The Hg_Ga defect in orthorhombic Cu₂InGaO₄ (space group Pmma) (1 in 4) was studied in r2SCAN meta-GGA, where its lattice constant a equals 11.51 Å, its lattice constant b equals 3.218 Å, its lattice constant c equals 5.523 Å, its mean distance from the doped site to its 6 nearest neighbours equals 2.305 Å and its change in volume per atom equals 4.150 %.

monoclinic Ga₂Al₂P₃As (space group Cm) was studied in r2SCAN meta-GGA, where its lattice constant a equals 12.94 Å, its lattice constant b equals 3.902 Å, its lattice constant c equals 6.757 Å, its density equals 3.572 g/cm³, its mean distance to the nearest neighbour equals 2.375 Å and its β of the conventional cell equals 100.0 °.

orthorhombic CdHgMg₂Se₄ (space group Pmm2) was studied in DFT (PBE), where its lattice constant a equals 4.339 Å, its lattice constant b equals 8.672 Å, its lattice constant c equals 6.059 Å, its density equals 4.935 g/cm³, its mean distance to the nearest neighbour equals 2.623 Å and its mean distance from Mg to its 4 nearest neighbours equals 2.601 Å.

A thin film exposing the (001) face of NbC (about 9 Å thick) was studied in DFT (PBEsol), where its lattice constant a equals 3.145 Å, its mean distance to the nearest neighbour equals 2.129 Å and its height between the outermost atoms equals 6.736 Å.

Within PBE+D3(BJ), monoclinic MgZnCl₄ (space group C2/m) is found to have a lattice constant a of 13.21 Å, a lattice constant b of 3.584 Å, a lattice constant c of 12.40 Å, a density of 2.968 g/cm³, a mean distance to the nearest neighbour of 2.478 Å and a β of the conventional cell of 118.1 °.

Within DFT (PBE), Sb substituting for Te (site 3 of 3) in Mg4STe3 (space group P3m1) (1 in 12) is found to have a lattice constant a of 4.444 Å, a lattice constant c of 14.68 Å, a mean distance from the doped site to its 4 nearest neighbours of 2.808 Å and a change in volume per atom of 0.028 %.

Within DFT (PBE), InAlSb2 (space group P3m1) (under -1.2% of biaxial strain in the (0001) plane) is found to have a lattice constant a of 4.477 Å and a lattice constant c of 7.502 Å.

The P_O defect in rutile OsO₂ (1 in 16) was studied in DFT (PBEsol), where its lattice constant a equals 4.596 Å, its lattice constant c equals 3.153 Å, its mean distance from the doped site to its 3 nearest neighbours equals 2.128 Å and its change in volume per atom equals 4.301 %.

rhombohedral LiBiTi₂O₆ (space group R3) was studied in DFT (PBEsol), where its lattice constant a equals 5.361 Å, its lattice constant c equals 13.59 Å, its density equals 6.002 g/cm³, its mean distance to the nearest neighbour equals 1.935 Å and its mean distance from Ti to its 3 nearest neighbours equals 1.858 Å.

The Ga_Zn defect (site 5 of 5) in trigonal CdZn₅S₃Se₃ (space group P3m1) (20% Ga) was studied in r2SCAN meta-GGA (remark: doubtful), where its lattice constant a equals 4.036 Å, its lattice constant c equals 19.45 Å and its mean distance from the doped site to its 4 nearest neighbours equals 2.446 Å.

SrRuO3 (space group I4/mcm) was studied in DFT (PBE), where its lattice constant a equals 5.562 Å, its lattice constant c equals 8.033 Å, its density equals 6.327 g/cm³, its mean distance to the nearest neighbour equals 2.115 Å and its mean distance from Ru to its 6 nearest neighbours equals 2.003 Å. In experiments on SrRuO3 (orthorhombic perovskite, Pnma), the density is 6518 kg/m³.

Within DFT (PBEsol), the Sb_Se defect in tetragonal Li₄PbSe₂I₂ (space group P4/mmm) (25% Sb) is found to have a lattice constant a of 4.684 Å, a lattice constant c of 11.22 Å, a mean distance from the doped site to its 4 nearest neighbours of 2.771 Å and a change in volume per atom of 0.603 %.

The N_C defect (next to 3 Si and 1 Ta) in hexagonal TaSiC₂ (space group P6₃mc) (1 in 16) was studied in DFT (PBEsol), where its lattice constant a equals 3.170 Å, its lattice constant c equals 11.10 Å, its mean distance from the doped site to its 4 nearest neighbours equals 1.992 Å and its change in volume per atom equals -0.558 %.

Within DFT (PBEsol), wurtzite GaN (space group P6₃mc) is found to have a lattice constant a of 3.181 Å, a lattice constant c of 5.184 Å, a density of 6.120 g/cm³, a mean distance to the nearest neighbour of 1.945 Å and a mean distance from Ga to its 4 nearest neighbours of 1.947 Å. Experimentally, it has a = 3.19, c = 5.189 Å (wurtzite, 298 K) and a density of 6.095 g/cm³ (wurtzite, 300 K).

wurtzite InN (space group P6₃mc) was studied in DFT (PBEsol), where its lattice constant a equals 3.538 Å and its lattice constant c equals 5.718 Å. Measurements on it find a = 3.53, c = 5.7 Å (wurtzite, powder X-ray diffraction).

Within DFT (PBEsol), the K_Ba defect in cubic BaZrO₃ (space group Pm3̄m) (1 in 7) is found to have a lattice constant a of 4.178 Å, a mean distance from the doped site to its 12 nearest neighbours of 3.010 Å and a change in volume per atom of -0.124 %.